{"compound": "alpha-Al", "observed": "shear modulus 25 GPa (fcc, 298 K), Young's modulus 70 GPa (fcc), C11 106.8 GPa (single crystal, 298 K, adiabatic), C12 62 GPa (fcc, single crystal, 298 K), C44 28.5 GPa (fcc)", "method": "SevenNet-l3i5 (machine-learned potential)", "Hill shear modulus [GPa]": 17.52, "aggregate Young's modulus Y (VRH) [GPa]": 48.82, "second-order elastic constant C11 [GPa]": 103.6, "second-order elastic constant C12 [GPa]": 62.04, "second-order elastic constant C44 [GPa]": 15.64}
{"compound": "Pd2Si", "space_group": "P-62m", "system": "-2% biaxial strain in the (0001) plane", "method": "LDA", "lattice strain perpendicular to the (0001) planes [%]": 3.406}
{"compound": "Ga8P7As", "space_group": "F-43m", "system": "+2.25% biaxial strain in the (111) plane", "method": "PBE", "remark": "doubtful", "lattice strain perpendicular to the (111) planes [%]": -0.872}
{"compound": "Cs2TeSe2", "space_group": "Cmc21", "system": "+0.8% uniaxial strain along [010]", "method": "r2SCAN0", "calculated energy gap [eV]": 2.4}
{"compound": "InGa3As4", "space_group": "Amm2", "method": "SevenNet-0 (machine-learned potential)", "ΔEf [eV atom⁻¹]": -0.3}
{"compound": "NiPt", "space_group": "R-3m", "observed": "Ni0.5Pt0.5 (alloy, Fm-3m): saturation moment per atom 0.22 μB (average moment per atom)", "method": "PBE", "magnetic moment per atom [μ_B/atom]": 0.5}
{"compound": "rock-salt GeSe", "space_group": "Fm-3m", "system": "at 4.5 GPa", "observed": "GeSe (Pnma) at ambient pressure: volume 22.91 Å³/atom (diffraction)", "method": "PBEsol", "average volume per atom [A^3/atom]": 20}
{"compound": "Si3Ge2Sn", "space_group": "Imm2", "system": "-2.4% uniaxial strain along [100]", "method": "PBEsol", "E_strain [meV/atom]": 5.538, "longitudinal stress in uniaxial tension (+) or compression (−) [GPa]": -3.180}
{"compound": "NdRh3C", "space_group": "Pm-3m", "system": "+0.75% biaxial strain in the (001) plane", "method": "PBEsol", "D_calc [g/cm^3]": 10.56, "average nearest-neighbor distance [angstrom]": 2.258, "minimum first-shell coordination distance d_min of Nd [angstrom]": 2.950, "d_max from Nd to its first coordination shell [angstrom]": 2.971, "lattice strain perpendicular to the (001) planes [%]": -0.731}
{"compound": "NaInSe2", "space_group": "R-3m", "method": "revPBE+D3(BJ)", "minimum optical phonon frequency ω_min at the Γ point (imaginary modes negative) [cm^-1]": 102.2}
{"compound": "1T-TiTe2", "space_group": "P-3m1", "system": "+2.4% uniaxial strain along [1-100]", "method": "MS2", "near-Fermi-level density of states (DOS, window half-width ≈ 0.2 eV) [states/eV per atom]": 0.412, "Fermi velocity averaged over the Fermi surface [10⁵ m/s]": 4.725}
{"compound": "SrSnNbTiO6", "space_group": "F-43m", "system": "-1.5% biaxial strain in the (001) plane", "method": "PET-OMAD-S (machine-learned potential)", "E_strain [meV/atom]": 6.848, "direction-averaged in-plane stress σip (positive for tension) [GPa]": -6.043}
{"compound": "AuIn2Sn2Sb", "space_group": "R3m", "system": "+2.4% biaxial strain in the (0001) plane, other dimensions held", "method": "PBEsol", "near-Fermi-level density of states (DOS, window half-width ≈ 0.2 eV) [states/eV per atom]": 0.453, "direction-averaged in-plane stress σip (positive for tension) [GPa]": 2.211}
{"compound": "WMoTe4", "space_group": "P-3m1", "system": "+1.6% biaxial strain in the (0001) plane", "method": "GLLB-SC", "CBM effective mass [mₑ]": 0.76}
{"compound": "zinc-blende AlP", "space_group": "F-43m", "observed": "zone-centre TO phonon 440 cm⁻¹ (300 K)", "method": "LDA", "remark": "without LO-TO splitting", "highest phonon wavenumber at q = 0 (without LO–TO splitting) [cm^-1]": 439}
{"compound": "Al3P2As", "space_group": "P3m1", "system": "-2.4% uniaxial strain along [0001]", "method": "MACE-MPA-0+D3(BJ) (machine-learned potential)", "average volume per atom [A^3/atom]": 21}
{"compound": "Ru5Ir", "space_group": "R32", "system": "-2% uniaxial strain along [11-20]", "method": "vdW-DF-C09", "near-Fermi-level density of states (DOS, window half-width ≈ 0.2 eV) [states/eV per atom]": 0.825, "E_strain [meV/atom]": 9.090, "longitudinal stress in uniaxial tension (+) or compression (−) [GPa]": -11.19}
{"compound": "ZrGeSi2O8", "space_group": "Pm", "method": "rigid-ion Morse (force field)", "average volume per atom [A^3/atom]": 10}
{"compound": "hexagonal BN", "system": "at 1.5 GPa", "observed": "BN (hexagonal, P63/mmc) at ambient pressure: band gap 6.4 eV (approximate)", "method": "r²SCAN", "calculated energy gap [eV]": 4.0}
{"compound": "Mn2Ag3Ni3", "space_group": "P-4m2", "method": "PBE", "average volume per atom [A^3/atom]": 14}
{"compound": "Co2NiSi3", "space_group": "P-3m1", "method": "PBE", "near-Fermi-level density of states (DOS, window half-width ≈ 0.2 eV) [states/eV per atom]": 0.477}
{"compound": "Ba3SrMo4O16", "space_group": "P1", "system": "+1.5% biaxial strain in the (010) plane, other dimensions held", "method": "PBEsol", "E_strain [meV/atom]": 3.255, "direction-averaged in-plane stress σip (positive for tension) [GPa]": 2.105}
{"compound": "SiSn", "space_group": "P3m1", "method": "PET-OMat-S (machine-learned potential)", "average volume per atom [A^3/atom]": 28}
{"compound": "Ba3Ti2SnO9", "space_group": "P4/mmm", "system": "at 12 GPa", "method": "PBEsol", "remark": "doubtful", "hole effective mass (harmonic mean over directions) [mₑ]": 1.313}
{"compound": "AgCuMn2O4", "space_group": "P6_3/mmc", "method": "PBE+U", "a-axis lattice constant [angstrom]": 3.139, "unit-cell parameter c [angstrom]": 23.78}
{"compound": "Mn3GaN", "space_group": "Pm-3m", "observed": "ordered moment 2.34 μB (cubic, for Mn, 4.2 K)", "method": "revPBE", "near-Fermi-level density of states (DOS, window half-width ≈ 0.2 eV) [states/eV per atom]": 0.779, "spin polarisation of the electronic states near the Fermi level [%]": -26.38, "largest atomic spin magnetic moment [Bohr magnetons]": 1.213}
{"compound": "SnC2O6", "space_group": "C2", "method": "PBEsol", "hole effective mass (harmonic mean over directions) [mₑ]": 2.034}
{"compound": "RuNb4VN6", "space_group": "P3m1", "method": "PBE", "remark": "doubtful: it includes the strain energy of another functional's geometry", "ΔEf [eV atom⁻¹]": -0.7}
{"compound": "In3La", "space_group": "Pm-3m", "method": "PBEsol", "near-Fermi-level density of states (DOS, window half-width ≈ 0.2 eV) [states/eV per atom]": 0.534}
{"compound": "GeSiO4", "space_group": "P2_1", "system": "+0.75% shear strain between [001] and [010]", "method": "PBE", "E_strain [meV/atom]": 0.146, "σ_shear [GPa]": 0.399}
{"compound": "Ge2SiN4", "space_group": "I-42d", "system": "-1.5% biaxial strain in the (100) plane", "method": "PET-OMAD-S (machine-learned potential)", "E_strain [meV/atom]": 4.241, "direction-averaged in-plane stress σip (positive for tension) [GPa]": -4.077}
{"compound": "2H-ScCuO2", "system": "+1.2% biaxial strain in the (10-10) plane", "method": "rigid-ion Morse (force field)", "remark": "without LO-TO splitting", "highest phonon wavenumber at q = 0 (without LO–TO splitting) [cm^-1]": 812}